CuRh<sub>8</sub> (space group I4/mmm, no. 139), at 8 gigapascals by r2SCAN -> a-axis length 7.961 Å, lattice parameter c 3.759 Å, crystallographic density D<sub>x</sub> 12.36 g/cm3, mean nearest-neighbor separation 2.647 Å, minimum first-shell coordination distance d<sub>min</sub> of Rh 2.645 Å, first-shell Rh bond distance (max.) 2.665 Å
ZnIn2Se4 (space group R3m), +3% biaxial strain in the (0001) plane, other dimensions held by LDA -> computed energy band gap 0.00 eV; vs lab value: unstrained ZnIn2Se4 (thiogallate, I-4): band gap = 1.74 eV (300 K, indirect, optical)
C<sub>3</sub>SiZr<sub>8</sub> (space group R-3m, no. 166) by PBEsol -> computed energy band gap 0.00 eV
AsSTa (space group Immm, no. 71) by PET-MAD-S 1.6 (machine-learned potential) -> VRH shear modulus G 73.10 GPa, modulus of elasticity (Hill average) 183.7 GPa, Poisson's ratio from the Hill-averaged bulk and shear moduli 0.257, longitudinal wave velocity of the polycrystalline aggregate 4.958 km/s, S-wave velocity of the polycrystalline material 2.837 km/s, Debye temperature from elastic constants 361.1 K
N<sub>2</sub>OZr<sub>2</sub> (space group C2/m, no. 12) by PBEsol -> computed lowest direct bandgap 2.000 eV
AgCa<sub>2</sub>Cl<sub>6</sub>Li (space group R3, no. 146) by optPBE-vdW (remark: doubtful) -> hole eff. mass (directional harmonic avg.) 3.612 m_e
Mo<sub>15</sub>Ta (space group Pm-3m, no. 221), (001)-plane biaxial strain: +1.5%, cell clamped out of plane by r2SCAN -> computed energy band gap 0.00 eV
Ir<sub>8</sub>Ni (space group I4/mmm, no. 139), under uniaxial strain of +1.5% in the [100] direction, other dimensions fixed by HSEsol+SOC -> computed energy band gap 0.00 eV
SrB2PbS6 (space group R-3) by HSE06 -> computed energy band gap 1.11 eV
ordered Cd<sub>0.25</sub>Mg<sub>0.75</sub>Te (space group Pmm2, no. 25) by HLE17 -> hole eff. mass (directional harmonic avg.) 0.498 m_e, median energy of optical excitations 5.623 eV
ordered Sn<sub>0.25</sub>Si<sub>0.75</sub>O<sub>2</sub> (space group C2, no. 5), (001)-plane biaxial strain: +4.5%, cell clamped out of plane by PBEsol (remark: doubtful: the cells may differ in a second way, such as a distortion that only some of them made, so their differences needn't come from the stated change) -> hole eff. mass (directional harmonic avg.) 3.631 m_e, strain-induced change in total energy 2.344 meV atom⁻¹
Ag<sub>2</sub>BaGe<sub>2</sub> (space group I4/mmm, no. 139), +2.4% [100] uniaxial strain by SevenNet-l3i5 (machine-learned potential) -> volume 24.0 A^3/atom; vs lab value: unstrained Ag2BaGe2 (I4/mmm): volume = 22.42 Å³/atom (diffraction)
ordered AlP<sub>0.125</sub>As<sub>0.375</sub>Sb<sub>0.5</sub> (space group C2, no. 5), -0.75% [010] uniaxial strain by HSE06@PBE -> computed energy band gap 1.74 eV
ordered Hg<sub>0.5</sub>Cd<sub>0.5</sub>S<sub>0.5</sub>Te<sub>0.25</sub>Se<sub>0.25</sub> (space group Cm, no. 8), Cm atomic arrangement by HSE06 (remark: doubtful: it includes the strain energy of another functional's geometry) -> ΔE vs. R3m order -14.37 meV atom⁻¹
HfPtSe<sub>8</sub>Ti<sub>2</sub> (space group P2/m, no. 10), sheared by +3.6% between the [100] and [010] axes by HSE06 (remark: doubtful) -> computed energy band gap 0.30 eV
C<sub>4</sub>H<sub>5</sub>BrClN<sub>3</sub> (space group P-1, no. 2) by HSE06+D3 -> volume 12.3 A^3/atom; vs lab value: volume = 11.97 Å³/atom (158 K, diffraction)